6H-carborundum (space group P63mc), P63mc (form 2) before relaxation; GFN1-xTB (tight binding); Hill shear modulus 135.7 GPa; E_VRH 333.2 GPa; E − E(P-6m2) -401.7 meV atom⁻¹; VRH Poisson's ratio 0.228; Vickers hardness predicted by an empirical model 20.49 GPa; vs lab value: shear modulus 183 GPa (α (mainly 6H), ceramic, pressureless sintered with B, residual graphite, density 3.163 g/cm3, ultrasonic wave speeds), Young's modulus 410 GPa (α (mainly 6H), ceramic, 99.3% dense, sintered with 3700 ppm B, minor graphite), Poisson's ratio 0.16 (α (mainly 6H), ceramic, hot-pressed, Al-based sintering aid, ultrasonic wave speeds), Vickers hardness 23.5 GPa (6-layer polytype, ceramic, hot pressed 2100 C with 0.83 wt% Al additive, mostly 6H)
rutile germanium(IV) oxide (space group P42/mnm); MACE-MPA-0 (machine-learned potential); V/N 10 A^3/atom; vs lab value: volume 9.21 Å³/atom (diffraction)
Al6P2As3Sb (space group Cm); GFN1-xTB (tight binding); V/N 22 A^3/atom
Ge2SSe (space group R-3m); PBE; V/N 21 A^3/atom
BiF5 (space group I4/m); GW (G0W0 from PBEsol); theoretical minimum direct energy gap 4.919 eV
ordered Hf0.5Zr0.5SiO4 (space group P2); r²SCAN; density 6.311 g/cm^3; mean NN distance 1.811 Å; unit-cell parameter a 4.477 Å; lattice parameter b 5.400 Å; c 4.939 Å; angle between the a and c axes of the conventional cell 90.53 deg
GeBi2Sb2Te7 (space group P-3m1), +1.5% uniaxial strain along [11-20]; rev-vdW-DF2; unit-cell parameter a 4.353 Å; c 23.60 Å; density 6.914 g/cm^3; mean NN distance 3.059 Å; distance from tellurium to the closest atom in its first coordination shell 3.010 Å; longest Te–neighbour distance in the first coordination sphere 3.260 Å
ordered Hf0.75Zr0.25O2 (space group C2/m); LAK; hole effective mass mh* harmonically averaged over directions 1.998 m_0